CsPbI3 (P4/mbm), -1% biaxial strain in the (001) plane by DFT-PBE => V/N 50 A^3/atom [lab value: unstrained CsPbI3 (Pnma): volume = 44.51 Å³/atom (295 K, diffraction)]
TaSnSe4 (P-3m1, #164), -3% (0001) biaxial strain by optB88-vdW => V/N 24 A^3/atom
A15 Nb3Al (Pm-3n), +0.5% uniaxial strain along [110] by PET-OMat-S (machine-learned potential) => V/N 18 A^3/atom
TiMoC (P3m1) by DFT-PBE => V/N 13 A^3/atom
FeGa2Te4 (P-42m, #111), at 6 GPa by DFT-PBE => V/N 27 A^3/atom
Sc2RuBiO6 (R3, #146), +0.75% (0001) biaxial strain by DFT-PBE => V/N 13 A^3/atom
SnP3 (R-3m, #166), at 2 GPa by PET-MAD-S 1.6 (machine-learned potential) => V/N 20 A^3/atom [lab value: SnP3 (R-3m) at ambient pressure: volume = 20.65 Å³/atom (diffraction)]
ordered Ta0.5Nb0.5C (P-6m2, #187), under a pressure of 5 GPa, starting symmetry P3m1 by PET-OMat-S (machine-learned potential) => V/N 13 A^3/atom
siderite (FeCO3) (R-3c) by DFT-PBEsol (remark: not the ground state) => V/N 9 A^3/atom [lab value: volume = 9.77 Å³/atom (diffraction)]
CoNi2Si6 (P-3m1, #164), +0.75% (0001) biaxial strain by GFN1-xTB (tight binding) => V/N 15 A^3/atom
GeSi2O6 (C2, #5), +1.5% (010) biaxial strain by DFT-r2SCAN => V/N 13 A^3/atom
ordered Hf0.75Zr0.25N (C2/m, #12), C2/m-type order, 46% pairs of dissimilar atoms by DFT-PBEsol => V/N 11 A^3/atom